Relaxed structures from a DFT study of interstitial Ar in Sb2S3 (Pnma)

They can include metastable forms and reference structures, such as a clean host or a free molecule. Learned potentials proposed many of the starting structures, and made any amorphous part.

A periodic cell (ArS72Sb48), relaxed in r2SCAN+rVV10:
121
Lattice="0 11.4668 -11.2231 0 -11.4668 -11.2231 -11.522 0 -11.2231" pbc="T T T"
S -11.396 -0.79 -29.793
Sb -11.453 3.508 -29.714
Sb -9.565 -1.27 -28.09
Sb -11.468 -4.714 -27.246
S -11.46 1.431 -26.959
S -7.695 1.427 -27.026
S -11.518 -2.429 -26.287
S -7.611 -2.356 -26.25
Sb -9.594 2.521 -25.713
S -9.553 -5.272 -25.491
S -9.672 6.21 -25.497
S -9.553 0.503 -24.19
S -5.744 0.528 -24.21
Sb -9.56 -3.209 -24.029
Sb -5.73 -3.211 -24.032
S -11.501 -7.982 -23.505
S -11.517 3.392 -23.453
S -7.672 3.432 -23.436
S -7.649 -4.302 -22.757
S -11.491 -4.248 -22.758
S -7.694 7.166 -22.756
Sb -11.513 1.134 -22.454
Sb -7.65 1.163 -22.454
Sb -3.815 1.237 -22.46
Sb -9.549 -6.858 -21.746
Sb -9.614 4.537 -21.697
Sb -5.804 4.609 -21.75
S -9.561 -1.452 -21.386
S -5.729 -1.51 -21.4
S -9.614 9.955 -21.4
S -1.912 -1.507 -21.268
S -1.914 2.469 -20.845
S -9.625 -9.103 -20.707
S -9.593 2.276 -20.695
S -5.725 2.365 -20.706
Sb -3.858 -2.726 -20.166
Sb -11.48 8.741 -20.163
S -11.499 -6.054 -20.054
Sb -7.668 -2.578 -20.141
Sb -11.507 -2.536 -20.109
S -3.851 5.415 -20.054
Sb -7.671 8.885 -20.142
S -7.647 -6.25 -19.958
S -7.702 5.218 -19.961
S -3.819 -6.312 -19.932
S -3.946 -0.794 -18.567
S -7.642 -0.577 -18.586
S -11.477 -0.517 -18.588
S -7.697 10.892 -18.593
Sb -3.896 3.508 -18.497
Sb -7.685 -8.266 -18.426
Sb -11.509 3.124 -18.42
Sb -7.662 3.2 -18.433
Ar -1.913 1.268 -18.091
S -1.913 -3.686 -17.809
S -5.807 -3.587 -17.751
S -9.587 -3.462 -17.811
S -9.537 7.882 -17.755
S -5.752 8.008 -17.819
S -5.748 -7.215 -17.162
S -9.598 4.248 -17.162
S -1.913 4.466 -17.159
S -1.914 -7.255 -17.148
S -9.531 -7.065 -17.141
S -5.818 4.397 -17.143
Sb -5.768 -1.274 -16.861
Sb -1.903 -1.486 -16.762
Sb -9.586 -1.2 -16.821
Sb -5.749 10.269 -16.826
Sb -3.872 -4.719 -16.015
Sb -7.714 -4.606 -16.047
Sb -7.626 6.861 -16.045
Sb -3.812 6.908 -16.039
S -3.846 -10.047 -15.781
S -11.502 1.418 -15.779
S -7.656 1.427 -15.804
S -3.889 1.425 -15.732
S -3.82 -2.431 -15.061
S -3.813 9.193 -15.083
S -7.728 -2.36 -15.017
Sb -5.782 -8.947 -14.549
Sb -1.914 -8.936 -14.547
Sb -9.569 2.52 -14.547
Sb -5.758 2.519 -14.492
Sb -1.915 2.494 -14.506
S -5.788 -5.275 -14.263
S -1.909 -5.305 -14.26
S -5.673 6.212 -14.277
S -1.913 6.269 -14.294
S -1.916 -10.937 -12.981
S -9.608 0.526 -12.985
S -5.8 0.502 -12.965
S -1.915 0.48 -12.986
Sb -9.616 -3.21 -12.81
Sb -5.782 -3.213 -12.806
Sb -1.911 -3.214 -12.842
Sb -1.913 8.278 -12.762
S -3.849 -7.979 -12.284
S -7.678 3.431 -12.21
S -3.833 3.39 -12.228
S -3.844 -4.247 -11.534
S -3.805 7.14 -11.525
S -0.021 7.142 -11.523
Sb -0.017 -10.233 -11.235
Sb -3.846 1.13 -11.229
Sb -7.707 1.161 -11.229
Sb -1.915 -6.79 -10.669
Sb -5.74 4.537 -10.474
Sb -1.915 4.515 -10.465
S -5.778 -1.454 -10.161
S -1.907 -1.442 -10.15
S -1.915 2.243 -9.479
S -5.759 2.275 -9.471
Sb -3.83 -2.537 -8.885
S -0.006 5.155 -8.708
S -3.855 -0.517 -7.367
Sb -3.841 3.125 -7.198
S -1.909 -3.422 -6.621
Sb -1.906 -1.171 -5.621
Sb -0.004 -4.558 -4.812
S -0.007 -2.275 -3.852

A periodic cell (ArS72Sb48, charge +2), relaxed in r2SCAN+rVV10:
121
Lattice="0 11.4668 -11.2231 0 -11.4668 -11.2231 -11.522 0 -11.2231" pbc="T T T"
Ar -10.894 -0.062 -30.153
Sb -11.517 3.278 -29.649
Sb -9.282 -1.338 -27.716
Sb -11.381 -4.602 -27.276
S -7.642 1.403 -27.029
S -11.52 1.465 -27.041
S -7.535 -2.332 -26.26
S -11.242 -2.443 -26.042
Sb -9.577 2.502 -25.762
S -9.446 -5.325 -25.508
S -9.573 0.462 -24.26
S -5.7 0.477 -24.236
Sb -9.518 -3.291 -23.988
Sb -5.713 -3.239 -23.908
S -11.473 -8.006 -23.459
S -11.486 3.386 -23.489
S -7.652 3.381 -23.495
S -11.344 7.142 -22.863
S -11.474 -4.343 -22.756
S -7.577 7.111 -22.786
S -7.555 -4.417 -22.657
Sb -11.495 -10.279 -22.509
Sb -11.483 1.128 -22.489
Sb -7.64 1.12 -22.508
Sb -3.818 1.184 -22.465
Sb -9.568 -6.903 -21.701
Sb -9.556 4.479 -21.726
Sb -5.738 4.537 -21.727
S -5.728 -1.588 -21.435
S -9.559 -1.511 -21.399
S -1.696 -1.486 -21.385
S -9.48 9.907 -21.429
S -5.732 2.267 -20.763
S -9.582 -9.125 -20.668
S -9.567 2.222 -20.733
S -1.908 2.329 -20.72
Sb -11.383 8.456 -20.701
Sb -3.692 -2.636 -20.266
Sb -7.65 -2.692 -20.188
Sb -11.471 -2.601 -20.148
Sb -7.588 8.829 -20.08
S -11.477 5.165 -19.978
S -7.649 5.174 -19.974
S -3.843 5.217 -19.964
S -7.63 -6.265 -19.924
S -3.779 -6.264 -19.95
S -4.123 -0.364 -19.126
S -7.689 -0.563 -18.699
S -11.495 -0.543 -18.642
S -7.561 10.865 -18.541
Sb -7.647 -8.289 -18.421
Sb -11.476 3.179 -18.411
Sb -7.634 3.185 -18.408
Sb -3.815 3.215 -18.405
S -2.386 0.228 -18.271
S -9.564 -3.459 -17.864
S -5.652 -3.416 -17.929
S -5.623 7.992 -17.79
S -9.54 8.032 -17.735
S -1.74 -3.191 -17.617
S -9.565 -7.167 -17.153
S -9.554 4.28 -17.158
S -5.714 -7.188 -17.145
S -1.856 -7.16 -17.148
S -5.766 4.311 -17.128
S -1.938 4.32 -17.13
Sb -5.85 -1.138 -16.999
Sb -5.595 10.329 -16.985
Sb -9.566 -1.17 -16.915
Sb -1.855 -1.15 -16.18
Sb -11.375 -4.583 -16.144
Sb -7.479 -4.564 -16.145
Sb -3.628 -4.53 -16.137
Sb -3.732 6.858 -16.061
Sb -7.556 6.792 -16.027
S -3.781 -10.035 -15.798
S -11.477 1.424 -15.819
S -7.648 1.405 -15.808
S -3.887 1.488 -15.742
S -7.56 -2.253 -15.205
S -11.431 -2.324 -15.101
S -3.858 -2.273 -15.057
S -3.708 9.105 -14.98
Sb -5.721 -8.962 -14.524
Sb -1.879 -8.939 -14.531
Sb -9.568 2.493 -14.544
Sb -5.773 2.55 -14.489
Sb -1.913 2.55 -14.502
S -9.451 -5.209 -14.385
S -5.629 -5.164 -14.387
S -1.869 -5.215 -14.329
S -5.696 6.227 -14.29
S -1.792 6.22 -14.308
Sb -1.93 8.359 -13.074
S -1.852 -10.96 -13.01
S -9.562 0.499 -12.986
S -5.778 0.521 -12.961
S -1.908 0.497 -13.021
Sb -9.401 -3.198 -12.905
Sb -5.686 -3.211 -12.758
Sb -1.857 -3.221 -12.75
S -3.802 -8.047 -12.273
S -7.678 3.439 -12.166
S -3.819 3.404 -12.236
S -3.723 7.221 -11.556
S -3.794 -4.325 -11.514
Sb -3.818 1.147 -11.239
Sb -7.65 1.167 -11.207
Sb -1.9 -6.886 -10.474
Sb -1.907 4.508 -10.491
Sb -5.758 4.54 -10.449
S -1.871 -1.486 -10.192
S -5.719 -1.511 -10.14
S -5.718 2.265 -9.458
S -1.879 2.253 -9.504
Sb -3.763 -2.621 -8.94
S -0.007 -6.195 -8.722
S -3.737 -0.543 -7.439
Sb -3.789 3.203 -7.179
S -1.858 -3.474 -6.587
Sb -1.81 -1.187 -5.649

A periodic cell (ArS72Sb48, charge -2), relaxed in r2SCAN+rVV10:
121
Lattice="0 11.4668 -11.2231 0 -11.4668 -11.2231 -11.522 0 -11.2231" pbc="T T T"
S -11.41 -0.81 -29.756
Sb -11.493 3.406 -29.73
Sb -9.566 -1.272 -28.103
Sb -11.453 -4.741 -27.178
S -7.717 1.461 -27.041
S -7.571 -2.339 -26.239
Sb -9.645 2.554 -25.768
S -9.51 -5.224 -25.439
S -9.755 6.136 -25.385
S -9.597 0.52 -24.263
S -5.754 0.558 -24.296
Sb -5.693 -3.189 -24.134
Sb -9.557 -3.083 -23.859
S -11.487 -7.99 -23.5
S -7.692 3.435 -23.509
S -11.415 -4.285 -22.698
S -7.574 -4.265 -22.743
S -7.71 7.166 -22.702
Sb -11.448 1.066 -22.481
Sb -7.64 1.169 -22.52
Sb -3.857 1.23 -22.52
Sb -9.62 4.502 -21.756
Sb -5.796 4.615 -21.763
Sb -9.584 -6.891 -21.739
S -9.77 -1.372 -21.604
S -5.719 -1.306 -21.612
S -1.635 -1.356 -21.501
S -9.519 9.988 -21.387
S -1.941 2.424 -20.898
S -9.582 2.237 -20.754
S -5.738 2.322 -20.808
S -9.617 -9.115 -20.66
Sb -4.293 -2.869 -20.26
Sb -7.25 -2.775 -20.303
Sb -11.446 -2.563 -20.287
Sb -11.484 8.813 -20.312
S -3.882 5.37 -20.073
Sb -7.644 8.876 -20.104
S -11.504 5.126 -19.953
S -7.69 5.162 -19.988
S -3.815 -6.294 -19.92
S -7.643 -6.242 -19.944
S -7.539 -0.738 -18.566
S -11.377 -0.586 -18.595
S -7.699 10.897 -18.568
Sb -7.696 -8.289 -18.457
S -4.079 -0.963 -18.538
Sb -3.936 3.492 -18.483
Sb -11.494 3.095 -18.447
Sb -7.653 3.174 -18.407
Ar -2.045 1.158 -18.178
S -5.729 8.024 -17.824
S -1.939 -3.79 -17.73
S -9.502 -3.61 -17.718
S -9.543 7.865 -17.706
S -5.801 -3.705 -17.426
S -5.745 -7.238 -17.169
S -9.587 -7.114 -17.179
S -9.577 4.239 -17.183
S -1.964 4.424 -17.184
S -5.842 4.406 -17.134
Sb -9.539 -1.297 -16.902
Sb -1.897 -1.578 -16.759
Sb -5.786 -1.291 -16.792
Sb -5.718 10.248 -16.794
Sb -11.51 -4.603 -15.984
Sb -7.676 6.86 -16.003
Sb -3.751 6.894 -16.009
Sb -3.856 -4.783 -15.915
Sb -7.699 -4.711 -15.919
S -3.816 -10.028 -15.789
S -11.474 1.407 -15.798
S -7.649 1.431 -15.804
S 0.001 1.442 -15.787
S -3.919 1.427 -15.74
S -0.011 -2.428 -15.05
S -11.498 -2.307 -15.067
S -3.796 9.201 -15.086
S -3.748 -2.509 -14.907
S -7.769 -2.49 -14.82
Sb -5.777 -8.889 -14.604
Sb -1.877 -8.91 -14.586
Sb -9.561 2.502 -14.531
Sb -5.764 2.508 -14.465
Sb -1.95 2.48 -14.502
S -5.663 6.192 -14.27
S -1.935 6.286 -14.25
S -5.748 -5.353 -14.118
S -1.817 -5.35 -14.148
S -1.886 -10.925 -13.028
S -9.583 0.494 -12.999
S -5.803 0.485 -12.953
S -1.942 0.451 -13.008
Sb -9.6 -3.226 -12.835
Sb -5.776 -3.241 -12.762
Sb -1.912 -3.219 -12.834
Sb -1.889 8.345 -12.617
S -3.837 -7.983 -12.343
S -7.687 3.413 -12.203
S -3.836 3.37 -12.222
S -0.014 3.391 -12.244
S -3.799 -4.248 -11.473
S -3.843 7.15 -11.52
S -0.079 7.1 -11.454
Sb -0.103 -10.329 -11.232
Sb -7.74 1.142 -11.236
Sb -3.828 1.118 -11.224
Sb -1.876 -6.839 -10.748
Sb -1.88 4.496 -10.478
Sb -5.731 4.546 -10.423
S -5.752 -1.468 -10.106
S -1.915 -1.442 -10.118
S -1.922 2.238 -9.453
S -5.75 2.28 -9.436
S -0.012 -6.132 -8.833
Sb -3.812 -2.558 -8.826
S -3.797 -0.52 -7.343
Sb -3.826 3.11 -7.234
S -1.876 -3.465 -6.591
S -1.873 4.191 -5.95
Sb -1.831 -1.209 -5.634

A periodic cell (ArS72Sb48, charge +1, atomic moments summing to 0.5 μB), relaxed in r2SCAN+rVV10:
121
Lattice="0 11.4668 -11.2231 0 -11.4668 -11.2231 -11.522 0 -11.2231" pbc="T T T"
Sb -9.694 -1.155 -28.23
S -11.521 1.395 -27.04
S -7.685 1.426 -27.046
S -7.672 -2.291 -26.274
Sb -9.616 2.5 -25.785
S -9.566 -5.193 -25.465
S -9.668 6.21 -25.515
Sb -5.845 -3.103 -24.223
S -9.564 0.505 -24.224
S -5.748 0.537 -24.24
Sb -9.601 -3.18 -23.932
S -11.494 3.407 -23.453
S -7.672 3.456 -23.474
S -7.64 -4.202 -22.725
S -7.729 7.204 -22.729
S -11.442 -4.264 -22.629
Sb -11.505 1.143 -22.477
Sb -7.669 1.204 -22.472
Sb -3.831 1.242 -22.528
Sb -9.595 -6.882 -21.694
Sb -9.602 4.564 -21.722
Sb -5.776 4.601 -21.742
S -1.972 -1.525 -21.4
S -5.663 -1.425 -21.428
S -9.662 9.989 -21.396
S -9.533 -1.447 -21.341
S -1.899 2.427 -20.778
S -9.612 -9.162 -20.719
Sb -3.851 -2.993 -20.692
S -9.57 2.302 -20.714
S -5.744 2.359 -20.72
Sb -7.599 -2.506 -20.153
Sb -7.711 8.898 -20.165
Sb -11.508 -2.585 -20.123
S -7.667 -6.254 -19.959
S -11.504 -6.222 -19.96
S -7.69 5.261 -19.974
S -3.827 5.363 -20.003
Ar -3.325 0.321 -19.05
S -7.827 -0.397 -18.658
S -7.732 10.949 -18.653
S -0.078 -0.625 -18.589
Sb -0.019 3.219 -18.452
Sb -7.7 -8.281 -18.445
Sb -11.49 3.159 -18.424
Sb -7.66 3.263 -18.439
Sb -3.856 3.433 -18.424
S -4.708 -2.068 -18.084
S -5.807 8.032 -17.851
S -5.565 -3.902 -17.797
S -9.567 -3.435 -17.813
S -9.622 7.988 -17.838
S -1.936 -3.756 -17.692
S -9.606 -7.185 -17.174
S -5.75 -7.22 -17.174
S -1.91 -7.242 -17.164
S -9.613 4.319 -17.182
S -5.779 4.427 -17.147
S -1.879 4.372 -17.139
Sb -9.717 -1.174 -16.853
Sb -5.829 10.303 -16.879
Sb -6.106 -0.383 -16.834
Sb -2.05 -1.602 -16.547
Sb -7.737 6.923 -16.07
Sb -3.887 6.929 -16.132
Sb -0.03 -4.723 -15.994
Sb -3.875 -4.873 -15.94
Sb -7.742 -4.601 -15.912
S -3.853 -10.037 -15.814
S -3.823 1.497 -15.793
S -7.716 1.637 -15.778
S -0.062 -2.354 -15.112
S -3.87 9.192 -15.125
S -3.805 -2.594 -14.907
S -7.714 -2.365 -14.923
Sb -5.783 -8.927 -14.562
Sb -1.942 -8.929 -14.552
Sb -1.886 2.527 -14.532
Sb -9.679 2.615 -14.458
Sb -5.713 2.609 -14.458
S -1.947 6.26 -14.379
S -5.767 6.264 -14.336
S -5.844 -5.311 -14.185
S -1.749 -5.375 -14.14
S -1.929 -10.941 -13.011
S -9.626 0.55 -13.008
S -5.777 0.526 -13.037
S -1.897 0.494 -13.012
Sb -1.834 8.276 -12.902
Sb -9.593 -3.17 -12.842
Sb -5.814 -3.192 -12.792
Sb -1.936 -3.25 -12.802
S -3.841 -7.958 -12.279
S -0.001 -8.008 -12.258
S -7.677 3.433 -12.254
S -3.831 3.399 -12.266
S -3.853 7.15 -11.694
S -0.041 7.142 -11.573
S -3.843 -4.27 -11.508
Sb -3.827 1.141 -11.266
Sb -7.686 1.167 -11.273
Sb -0.013 -10.258 -11.237
Sb -1.91 -6.801 -10.544
Sb -5.749 4.528 -10.479
Sb -1.878 4.524 -10.484
S -5.786 -1.435 -10.178
S -1.895 -1.446 -10.133
S -1.909 2.242 -9.516
S -5.76 2.263 -9.507
Sb -3.857 -2.547 -8.937
Sb -0.013 8.856 -8.9
S -3.811 5.141 -8.747
S -0.01 5.18 -8.736
S -3.87 -0.513 -7.398
S -0.006 -0.519 -7.368
Sb -3.835 3.128 -7.21
S -1.938 -3.429 -6.631
Sb -1.998 -1.146 -5.666
Sb -0.026 -4.567 -4.906
S 0.001 1.459 -4.562
S -0.031 -2.307 -3.871

A periodic cell (ArS36Sb24, charge +2), relaxed in r2SCAN+rVV10 with forces of up to 0.12 eV/Å left:
61
Lattice="0 0 -11.2231 0 -11.4668 0 -11.522 0 0" pbc="T T T"
Sb -1.763 -7.083 -11.021
Sb -5.901 -7.088 -10.491
Sb -9.587 -6.864 -10.471
S -9.604 -1.461 -10.177
S -5.812 -1.4 -10.232
S -1.916 -1.379 -10.234
S -9.623 -9.253 -9.702
S -1.911 -9.153 -9.709
S -5.689 -9.306 -9.486
S -11.439 -6.344 -8.872
Sb -7.682 -2.549 -8.9
Sb -0.019 -2.506 -8.869
Sb -3.868 -2.353 -8.933
S -7.726 -6.408 -8.756
Ar -3.001 -5.458 -8.644
Sb -11.454 -8.36 -7.353
S -7.647 -0.546 -7.387
S -3.835 -0.454 -7.35
S -0.011 -0.489 -7.389
Sb -7.876 -8.544 -7.298
Sb -3.418 -8.737 -6.96
S -4.896 -6.713 -6.882
S -9.612 -3.415 -6.685
S -5.704 -3.421 -6.617
S -1.893 -3.355 -6.574
S -9.648 -7.283 -6.031
S -1.696 -7.221 -6.038
S -6.392 -7.343 -5.702
Sb -9.584 -1.174 -5.646
Sb -5.768 -1.177 -5.598
Sb -1.859 -1.13 -5.571
Sb -7.664 -4.503 -4.857
Sb -11.493 -4.534 -4.844
Sb -3.786 -4.462 -4.813
S -3.891 -9.858 -4.698
S -11.496 -10.08 -4.613
S -7.715 -10.091 -4.611
S -11.481 -2.263 -3.882
S -7.686 -2.23 -3.893
S -3.814 -2.215 -3.795
Sb -9.607 -8.931 -3.511
Sb -1.859 -8.918 -3.315
Sb -5.861 -8.927 -3.215
S -9.569 -5.221 -3.124
S -5.758 -5.22 -3.147
S -1.854 -5.216 -3.089
S -5.729 -11.016 -1.877
S -1.918 -11.001 -1.936
S -9.518 -10.898 -1.831
Sb -5.736 -3.217 -1.586
Sb -1.881 -3.196 -1.553
Sb -9.545 -3.249 -1.534
S -11.49 -8.106 -1.196
S -3.81 -8.117 -1.185
S -7.511 -8.026 -0.981
S -3.82 -4.281 -0.358
S -7.619 -4.36 -0.283
S -11.461 -4.317 -0.284
Sb -11.445 -10.446 -0.14
Sb -3.771 -10.395 -0.124
Sb -7.618 -10.396 -0.024

A periodic cell (ArS36Sb24, charge +2), relaxed in r2SCAN+rVV10:
61
Lattice="0 0 -11.2231 0 -11.4668 0 -11.522 0 0" pbc="T T T"
Sb -7.738 -10.322 -11.16
Sb -3.917 -10.442 -11.084
Sb -0.024 -10.302 -11.098
Sb -9.658 -6.944 -10.453
Sb -1.995 -6.98 -10.38
Sb -5.788 -6.949 -10.388
S -9.648 -1.496 -10.271
S -5.838 -1.432 -10.172
S -1.946 -1.484 -10.039
S -9.635 -9.187 -9.428
S -5.875 -9.161 -9.285
S -1.951 -9.218 -9.339
Sb -7.718 -2.634 -9.104
Sb -11.47 -2.657 -8.915
Sb -3.945 -2.607 -8.806
S -0.041 -6.289 -8.667
S -7.759 -6.218 -8.672
S -3.867 -6.252 -8.641
S -11.479 -0.55 -7.51
S -7.777 -0.569 -7.479
S -3.919 -0.471 -7.468
Sb -7.637 -8.221 -7.188
Sb -3.839 -8.273 -7.098
Sb -0.05 -8.305 -7.138
S -9.499 -3.513 -6.767
S -1.973 -3.332 -6.791
S -5.731 -3.397 -6.631
S -5.758 -7.174 -5.852
Sb -9.557 -1.195 -5.867
S -9.692 -7.18 -5.81
S -1.907 -7.222 -5.813
Sb -1.981 -1.041 -5.787
Sb -5.79 -1.091 -5.595
Sb -11.07 -4.871 -5.211
Sb -3.737 -4.27 -5.124
Sb -7.501 -4.589 -4.762
S -3.921 -10.12 -4.559
S -11.519 -10.251 -4.5
S -7.732 -10.065 -4.482
S -3.887 -2.065 -4.029
S -0.211 -2.475 -3.929
S -7.666 -2.276 -3.899
S -1.416 -4.098 -3.469
Sb -1.915 -9.234 -3.273
Sb -9.655 -9.028 -3.186
Sb -5.816 -9.004 -3.202
S -9.557 -5.207 -3.17
S -5.729 -5.135 -3.107
Ar -2.842 -6.313 -2.702
S -9.643 -11.019 -1.656
S -5.787 -11.016 -1.672
S -2.013 -11.092 -1.597
Sb -9.685 -3.121 -1.63
Sb -5.792 -3.12 -1.627
Sb -1.973 -2.823 -1.118
S -7.713 -8.071 -0.97
S -0.063 -8.082 -0.947
S -3.956 -8.202 -0.771
S -7.726 -4.238 -0.389
S -3.839 -4.253 -0.319
S -0.058 -4.261 -0.311

A periodic cell (ArS72Sb48, charge -2), relaxed in r2SCAN+rVV10:
121
Lattice="0 11.4668 -11.2231 0 -11.4668 -11.2231 -11.522 0 -11.2231" pbc="T T T"
Sb -11.494 3.216 -29.682
Sb -9.642 -1.237 -27.995
S -7.679 1.517 -27.045
S -11.484 1.484 -26.93
S -7.759 -2.302 -26.247
Sb -9.56 2.705 -25.824
S -9.612 -5.489 -25.578
S -5.78 0.584 -24.234
S -9.471 0.787 -24.209
Sb -5.605 -3.066 -23.978
Ar -11.31 -1.47 -23.693
S -11.492 -8.007 -23.402
Sb -9.554 -4.204 -23.392
S -11.502 3.615 -23.448
S -7.623 3.579 -23.369
S -11.49 7.214 -22.792
S -7.744 7.186 -22.813
S -7.1 -4.346 -22.559
Sb -3.784 1.218 -22.464
Sb -7.625 1.256 -22.503
Sb -11.489 1.407 -22.405
Sb -11.435 -10.241 -22.281
Sb -9.587 -6.808 -21.781
Sb -5.706 4.596 -21.645
Sb -9.549 4.675 -21.645
S -1.873 -1.41 -21.408
S -5.704 -1.341 -21.422
S -9.586 9.975 -21.409
S -9.498 -1.505 -21.344
S -9.598 2.396 -20.674
S -1.906 2.246 -20.625
S -5.71 2.362 -20.628
S -9.589 -9.459 -20.543
Sb -3.814 -2.471 -20.172
Sb -7.604 -2.5 -20.103
Sb -11.505 8.934 -20.11
Sb -7.664 8.949 -20.108
S -7.683 -6.153 -19.939
S -3.812 -6.18 -19.891
S -11.517 5.302 -19.896
S -7.659 5.275 -19.893
S -3.792 5.306 -19.857
S -3.812 -0.491 -18.618
S 0.001 -0.533 -18.59
S -7.62 -0.438 -18.631
S -7.685 10.934 -18.571
Sb -7.683 -8.231 -18.512
Sb -11.509 3.239 -18.433
Sb -7.644 3.232 -18.393
Sb -3.813 3.249 -18.411
S -1.936 -3.471 -17.884
S -5.751 -3.385 -17.858
S -9.6 -3.339 -17.95
S -9.587 7.996 -17.847
S -5.791 8.043 -17.776
S -9.601 -7.13 -17.198
S -5.754 -7.15 -17.176
S -1.904 -7.16 -17.129
S -9.589 4.28 -17.145
S -5.755 4.337 -17.127
S -1.874 4.312 -17.137
Sb -9.596 -1.075 -16.949
Sb -5.717 -1.114 -16.864
Sb -1.877 -1.209 -16.848
Sb -5.857 10.311 -16.784
Sb -3.877 -4.558 -16.152
Sb -0.023 -4.645 -16.163
Sb -7.699 -4.497 -16.164
Sb -3.855 6.961 -16.128
Sb -7.679 6.903 -15.99
S -3.848 -9.969 -15.778
S -7.664 1.454 -15.758
S -3.816 1.52 -15.796
S -11.519 1.447 -15.736
S -0.023 -2.384 -15.26
S -3.873 -2.294 -15.158
S -11.5 -2.216 -15.184
S -7.712 -2.24 -15.166
S -3.772 9.23 -15.148
Sb -5.75 -8.864 -14.539
Sb -1.912 -8.917 -14.456
Sb -9.597 2.509 -14.458
Sb -5.751 2.559 -14.496
Sb -1.921 2.664 -14.541
S -5.833 -5.171 -14.402
S -1.988 -5.236 -14.383
S -9.622 -5.139 -14.403
S -1.863 6.332 -14.379
S -5.674 6.351 -14.326
S -1.941 -10.919 -12.963
S -5.726 0.561 -12.99
S -1.947 0.679 -12.994
Sb -5.883 -3.166 -12.854
Sb -9.616 -3.141 -12.851
S -9.57 0.533 -12.895
Sb -1.831 8.35 -12.85
Sb -2.201 -3.317 -12.736
S -3.858 -7.999 -12.247
S -7.684 3.486 -12.161
S -3.837 3.528 -12.23
S -3.687 7.256 -11.582
S -4.104 -4.353 -11.544
S -0.628 -4.422 -11.251
Sb -3.845 1.222 -11.335
Sb -7.732 1.237 -11.054
Sb -1.874 -6.865 -10.393
Sb -5.77 4.598 -10.421
Sb -1.916 4.668 -10.433
S -5.802 -1.397 -10.199
S -2.019 -1.332 -10.13
S -1.883 2.39 -9.486
S -5.766 2.312 -9.383
Sb -0.026 -2.469 -8.892
Sb -3.875 -2.445 -8.888
S -0.012 -6.2 -8.695
S -0.007 -0.403 -7.438
S -3.937 -0.464 -7.343
Sb -3.83 3.239 -7.185
S -1.92 -3.338 -6.688
Sb -1.956 -1.088 -5.653
Sb -0.015 -4.49 -4.926

A periodic cell (ArS36Sb24, charge -2), relaxed in r2SCAN+rVV10:
61
Lattice="0 0 -11.2231 0 -11.4668 0 -11.522 0 0" pbc="T T T"
Sb -7.719 -10.287 -11.213
Sb -0.019 -10.241 -11.106
Sb -3.766 -10.081 -11.055
Sb -1.885 -6.673 -10.39
Sb -9.613 -6.943 -10.311
Sb -5.774 -6.857 -10.298
S -9.589 -1.525 -10.277
S -1.817 -1.515 -10.276
S -5.869 -1.584 -10.2
S -1.94 -9.175 -9.385
S -5.736 -9.147 -9.362
S -9.62 -9.179 -9.252
Sb -3.798 -2.655 -9.023
Sb -11.497 -2.64 -9.01
Sb -7.717 -2.61 -8.86
S -3.836 -6.259 -8.557
S -7.647 -6.279 -8.527
S -0.044 -6.236 -8.523
S -3.767 -0.539 -7.575
S -0.013 -0.578 -7.516
S -7.737 -0.509 -7.501
Sb -3.805 -8.344 -7.15
Sb -7.665 -8.349 -7.09
Sb -0.001 -8.319 -7.132
S -5.708 -3.42 -6.859
S -1.889 -3.511 -6.689
S -9.657 -3.441 -6.705
S -9.595 -7.235 -5.855
S -5.717 -7.262 -5.843
S -1.929 -7.243 -5.829
Sb -5.72 -1.168 -5.81
Sb -1.936 -1.205 -5.764
Sb -9.622 -1.167 -5.722
Sb -7.647 -4.57 -4.992
Sb -3.797 -4.576 -4.951
Sb -11.452 -4.513 -4.876
S -7.735 -10.005 -4.51
S -0.046 -10.024 -4.48
S -3.878 -10.026 -4.351
S -3.874 -2.29 -4.154
S -7.612 -2.209 -4.228
S -11.516 -2.244 -3.962
Sb -9.649 -8.915 -3.252
Sb -5.828 -8.815 -3.247
Sb -1.934 -8.809 -3.239
S -1.927 -5.267 -3.205
S -5.875 -5.178 -3.199
S -9.449 -5.119 -3.199
S -9.614 -10.921 -1.695
S -5.935 -10.766 -1.692
S -1.808 -10.76 -1.642
Sb -9.258 -3.125 -1.521
Sb -1.732 -3.468 -1.379
Sb -6.314 -3.315 -1.442
Ar -3.91 -1.39 -1.327
S -3.847 -7.897 -0.932
S -11.459 -7.966 -0.844
S -7.745 -7.958 -0.819
S -0.006 -4.626 -0.162
S -7.884 -4.631 -0.064
S -3.581 -4.493 -0.121
